Calculated properties

Within SevenNet-0 (machine-learned potential), Na4Ba2SrCaBi4 (C2/m, monoclinic) (remark: without LO-TO splitting) is found to have a highest-frequency Γ mode without LO–TO splitting of 157 cm^-1.

Within PET-MAD-S 1.6 (machine-learned potential), magnesium cadmium mercury telluride (Mg2Cd2HgTe5) (Cm, monoclinic) (remark: without LO-TO splitting) is found to have a highest-frequency Γ mode without LO–TO splitting of 263 cm^-1.

intermetallic Y2Pt3PdAl2 (P3m1, trigonal) was studied in MACE-MPA-0 (machine-learned potential) (remark: without LO-TO splitting), where its highest-frequency Γ mode without LO–TO splitting equals 291 cm^-1.

anti-CdCl2-type cesium oxide (R-3m, rhombohedral) (-1.5% biaxial strain in the (0001) plane) was studied in PET-OMat-S (machine-learned potential) (remark: without LO-TO splitting), where its highest-frequency Γ mode without LO–TO splitting equals 272 cm^-1.

Within GFN1-xTB (tight binding), Pb4MgSe3Te2 (R-3m, rhombohedral) (remark: without LO-TO splitting) is found to have a highest-frequency Γ mode without LO–TO splitting of 201 cm^-1.

Within PET-OMat-S (machine-learned potential), tin lead mercury telluride (Sn2Pb2HgTe5) (Cm, monoclinic) (remark: without LO-TO splitting) is found to have a highest-frequency Γ mode without LO–TO splitting of 108 cm^-1.

Within DFT (PBEsol), cesium yttrium scandium oxide (Cs2YScO4) (P-3m1, trigonal) (remark: without LO-TO splitting) is found to have a highest-frequency Γ mode without LO–TO splitting of 520 cm^-1.

CaFePtSi2 (I-4m2) was studied in SevenNet-l3i5 (machine-learned potential) (remark: without LO-TO splitting), where its highest-frequency Γ mode without LO–TO splitting equals 364 cm^-1.

Within DFT (PBEsol), In8N7Sb (P-4m2) (remark: without LO-TO splitting) is found to have a highest-frequency Γ mode without LO–TO splitting of 538 cm^-1.

AgAuB2S4 (I-4) was studied in PET-MAD-S 1.6 (machine-learned potential) (remark: without LO-TO splitting), where its highest-frequency Γ mode without LO–TO splitting equals 629 cm^-1.

Within PET-OMat-S+D3(BJ) (machine-learned potential), C12H6Se6 (C2/c) (at 2 GPa) (remark: without LO-TO splitting) is found to have a highest-frequency Γ mode without LO–TO splitting of 3167 cm^-1.

barium indium oxide (BaIn2O4) (I4/mmm, tetragonal) was studied in PBEsol+D3(BJ) (remark: without LO-TO splitting), where its highest-frequency Γ mode without LO–TO splitting equals 706 cm^-1.

Within PET-OMat-S (machine-learned potential), SnBi2Se2Te2 (I-4m2) (remark: without LO-TO splitting) is found to have a highest-frequency Γ mode without LO–TO splitting of 141 cm^-1.

Within DFT (PBEsol), intermetallic Rh5CoAl6 (Cmmm, orthorhombic) (remark: without LO-TO splitting) is found to have a highest-frequency Γ mode without LO–TO splitting of 413 cm^-1.

intermetallic ScAu6Zn (P4/mmm, tetragonal) was studied in DFT (PBEsol) (remark: without LO-TO splitting), where its highest-frequency Γ mode without LO–TO splitting equals 208 cm^-1.

cesium magnesium mercury arsenide (CsMg2Hg2As3) (Pmmm, orthorhombic) was studied in PET-MAD-S 1.6 (machine-learned potential) (remark: without LO-TO splitting), where its highest-frequency Γ mode without LO–TO splitting equals 262 cm^-1.

intermetallic NbPt3 (Pm-3m, cubic) was studied in PET-OMat-S (machine-learned potential) (remark: without LO-TO splitting), where its highest-frequency Γ mode without LO–TO splitting equals 158 cm^-1.

intermetallic TiGa7 (Fm-3m, cubic) was studied in DFT (PBEsol) (remark: without LO-TO splitting), where its highest-frequency Γ mode without LO–TO splitting equals 210 cm^-1.

Within PET-OMat-S (machine-learned potential), silver mercury gallium telluride (AgHg2GaTe4) (I-42m, tetragonal) (remark: without LO-TO splitting) is found to have a highest-frequency Γ mode without LO–TO splitting of 180 cm^-1.

lead iridium fluoride (PbIrF6) (R-3, rhombohedral) was studied in SevenNet-l3i5 (machine-learned potential) (remark: doubtful: it relaxed to a cell whose proportions differ from the given one's by over 8%; without LO-TO splitting), where its highest-frequency Γ mode without LO–TO splitting equals 600 cm^-1.

Within MACE-MPA-0 (machine-learned potential), O3-lithium chromium oxide (+0.8% uniaxial strain along [0001]) (remark: not the ground state; without LO-TO splitting) is found to have a highest-frequency Γ mode without LO–TO splitting of 510 cm^-1. Measurements on unstrained LiCrO2 (R-3m) find a highest zone-centre phonon of 589 cm⁻¹ (powder, Raman scattering at ambient conditions).

intermetallic ZrRhGa (P-6m2, hexagonal) was studied in SevenNet-l3i5 (machine-learned potential) (remark: without LO-TO splitting), where its highest-frequency Γ mode without LO–TO splitting equals 190 cm^-1.

intermetallic PdCuIn2 (P-6m2, hexagonal) was studied in PET-OMat-S (machine-learned potential) (remark: without LO-TO splitting), where its highest-frequency Γ mode without LO–TO splitting equals 185 cm^-1.

Within r2SCAN meta-GGA, titanium bismuth oxide (TiBiO3) (Pm-3m, cubic) (remark: without LO-TO splitting) is found to have a highest-frequency Γ mode without LO–TO splitting of 534 cm^-1.

intermetallic ScTaMoIr (F-43m, cubic) was studied in HSE06 hybrid DFT (remark: without LO-TO splitting), where its highest-frequency Γ mode without LO–TO splitting equals 275 cm^-1.

intermetallic Pd2Cu2Sn (C2/m, monoclinic) was studied in PET-OMat-S (machine-learned potential) (remark: without LO-TO splitting), where its highest-frequency Γ mode without LO–TO splitting equals 191 cm^-1.

Cu2NI (P-6m2) was studied in SevenNet-0 (machine-learned potential) (remark: without LO-TO splitting), where its highest-frequency Γ mode without LO–TO splitting equals 728 cm^-1.

Within PET-OMat-S+D3(BJ) (machine-learned potential), Cd4Zn2S3Te3 (P3m1, trigonal) (remark: without LO-TO splitting) is found to have a highest-frequency Γ mode without LO–TO splitting of 311 cm^-1.

Pb4Ga4GeS12 (P-421c, tetragonal) (+3.6% biaxial strain in the (001) plane, other dimensions held) was studied in PET-OMAD-S (machine-learned potential) (remark: without LO-TO splitting), where its highest-frequency Γ mode without LO–TO splitting equals 373 cm^-1.

Within PET-MAD-S 1.6 (machine-learned potential), intermetallic YZnIn (Imm2, orthorhombic) (remark: without LO-TO splitting) is found to have a highest-frequency Γ mode without LO–TO splitting of 188 cm^-1.

Within MACE-MPA-0 (machine-learned potential), Ta3WC3 (R3m) (remark: without LO-TO splitting) is found to have a highest-frequency Γ mode without LO–TO splitting of 616 cm^-1.

Mg3ZnSTe3 (R3m, rhombohedral) was studied in r2SCAN meta-GGA (remark: without LO-TO splitting), where its highest-frequency Γ mode without LO–TO splitting equals 299 cm^-1.